First-principles data

| compound | symmetry | system | theory | remark | result | experiment |
|---|---|---|---|---|---|---|
| tetragonal AgPb₄O₄Cl | P4/n, tetragonal | two-dimensional crystal, layer count 2 | rev-vdW-DF2 | - | cleaving energy 0.48 J/m2 | - |
| LaOBiS2 | P4/nmm | sheet, 1 layer | LDA | - | cleaving energy 0.53 J/m2 | - |
| InGaScAlO6 | Cm | - | MACE-MPA-0 (machine-learned potential) | - | polycrystalline transverse sound velocity 3.683 km/s; Debye characteristic temperature from elastic data 532.2 K | - |
| cubic TiAgZn₃P₄ | P4̄3m, cubic | neutral titanium on the phosphorus site (Ti_P), 36-atom supercell, referenced to the pure elements | PBE | - | defect formation energy -2.46 eV | - |
| triclinic B₃C₆PN₂ | P1, triclinic | oxygen atom occupying a nitrogen lattice site (O_N) (site 2 of 2), site fraction 1/8 | PBE | doubtful: it includes the strain energy of another functional's geometry | energy of substitution 0.02 eV | - |
| ZnTe | - | (110) thin film, roughly 9 Å in thickness, outermost Te sites occupied by Se | HSE06@PBE | - | theoretical Eg^dir 2.072 eV | - |
| GeSi4C | P3m1 | neutral C vacancy, 24-atom cell | PBEsol | - | average outward displacement of the defect's nearest neighbors -0.219 Å; largest atomic shift in the host crystal 1.319 Å | - |
| trigonal GaInAsSb | P3m1, trigonal | neutral vacant gallium site (Va_Ga) (next to 4 As), 36-atom supercell, referenced to the pure elements | MACE-MPA-0 (machine-learned potential) | - | defect formation energy 2.10 eV | - |
| tetragonal YScInN₃ | I4mm, tetragonal | (110) surface plane, 7.0 Å thick film | PBEsol | - | mean nearest-neighbour (NN) spacing 2.235 Å; distance between the top and bottom atomic planes of the slab 4.783 Å; minimum distance between any two atoms 2.148 Å | - |
| monoclinic MnPd₄Zn | P2₁/m, monoclinic | (010) surface plane, 4.1 Å thick film | LDA | not the ground state | vacuum work function 4.87 eV | - |
| HfSnPt₂S₈ | - | two-dimensional crystal | r2SCAN | - | electron affinity 5.29 eV | - |
| monoclinic ordered NaCl₀.₆Br₀.₄ | C2/m, monoclinic | - | BLYP | - | electron band mass 0.36 m_0 | - |
| rhombohedral CdSnS₃ | R3m, rhombohedral | two-dimensional crystal, 1 monolayer | PBE+D3(BJ) | - | average DOS within approximately ±0.2 eV of the Fermi level 0.337 states/eV per atom | - |
| orthorhombic RuAuGe₂ | Pmn2₁, orthorhombic | (100) surface plane, 3.7 Å thick film | PBEsol | - | average DOS within approximately ±0.2 eV of the Fermi level 0.855 states/eV per atom | - |
| rhombohedral InCu₃O₂ | R3̄m, rhombohedral | (0001) surface plane, 13.0 Å thick film | PBEsol | - | electron affinity 4.07 eV | - |
| paraelectric LiNbO3 | R-3c | - | WC | - | V/N 10.7 Å³ per atom | volume = 10.29 Å³/atom (diffraction) |
| MnP-type NiGe | - | (100) surface plane, 5.4 Å thick film | PBE | - | mean nearest-neighbour (NN) spacing 2.357 Å; distance between the top and bottom atomic planes of the slab 4.885 Å; minimum distance between any two atoms 2.315 Å | - |
| 2H-NbS₂ | P6₃/mmc, hexagonal | - | r2SCAN+D3(BJ) | - | V/N 19.6 Å³ per atom | - |
| triclinic Mg₃Zn₄S₆Se | P1, triclinic | - | PBEsol | - | cell length a 3.888 Å; unit cell dimension b 6.756 Å; c lattice constant 11.76 Å | - |
| monoclinic ordered Ta₀.₅Nb₀.₅N | C2, monoclinic | - | LDA | - | formation enthalpy -1.77 eV per atom | - |
| wurtzite CdS | P6₃mc, hexagonal | (101̄0) surface plane, 10.7 Å thick film | PBE+D3(BJ) | - | γ_surf 0.51 J/m2 | - |
| ferrite (Fe) | - | (111) surface plane, 7.3 Å thick film | PBE | - | mean nearest-neighbour (NN) spacing 2.396 Å; distance between the top and bottom atomic planes of the slab 6.384 Å; minimum distance between any two atoms 2.371 Å | - |
| hexagonal HfTaN₂ | P6̄m2, hexagonal | (112̄0) surface plane, 6.0 Å thick film | PET-MAD-S 1.6 (machine-learned potential) | - | γ_surf 2.76 J/m2 | - |
| tetragonal GaPO₄ | I4̄, tetragonal | (100) surface plane, 9.9 Å thick film | PBEsol | - | γ_surf 0.91 J/m2 | - |